Within r2SCAN+rVV10, SnB2O3Cl2 (space group P31m) is found to have an enthalpy of formation of -1.7 eV per atom. Within DFT-r2SCAN, Cu2ZnGeS3Te (space group Cm) (+3% shear strain between [001] and [010]) is found to have an energy difference ΔE with respect to the unstrained lattice of 2.204 meV/atom and a shear stress component of 1.152 GPa. In3GaB2Sb6 (space group P3m1, No. 156) was studied in DFT-PBEsol, where its bulk modulus B0 equals 53 GPa. B2Al2NAs2P (space group P1, No. 1) was studied in HISS, where its directionally averaged hole effective mass (harmonic mean) equals 0.319 mₑ and its formation energy referenced to the C2 phases of B2Al2NP3 and B2Al2NAs3 equals -8.958 meV/atom. Mg2CdHgZnTe5 (space group Cm, No. 8) was studied in rMS-RPBEl, where its calculated band gap equals 1.3 eV. Within DFT-HSE06, HgZnTe2 (space group I-42d, No. 122) (at 1.5 GPa) is found to have a calculated band gap of 1.1 eV. SnGeSi2O8 (space group Immm) was studied in DFT-r2SCAN, where its calculated band gap equals 3.3 eV. Cd4SSeTe2 (space group Cm, No. 8) was studied in HSEsol, where its calculated band gap equals 0.9 eV. Within DFT-r2SCAN, BaSrPdO2Se (space group I4/mmm, No. 139) is found to have a D(E) averaged from about 0.4 eV below to about 0.4 eV above EF of 0.655 states/eV per atom and a highest Γ-point phonon frequency of the simulation cell of 630.0 cm^-1. Within B3PW91, CdI2-type hafnium(IV) sulfide (+1.5% biaxial strain in the (0001) plane) is found to have a calculated smallest valence-to-conduction band gap at the same k-point of 3.119 eV. beryllium monoxide (space group P6_3/m, No. 176) was studied in PET-OMat-S+D3(BJ) (machine-learned potential), where its average volume per atom equals 8 Å3/atom. Experiment gives BeO (P63mc) a volume of 6.90 Å³/atom (diffraction). BaSrTe2 (space group R-3m, No. 166) (-1.5% uniaxial strain along [11-20]) was studied in MACE-MPA-0 (machine-learned potential), where its lowest optical-branch frequency at the BZ center (negative for an imaginary mode) equals 76.75 cm^-1.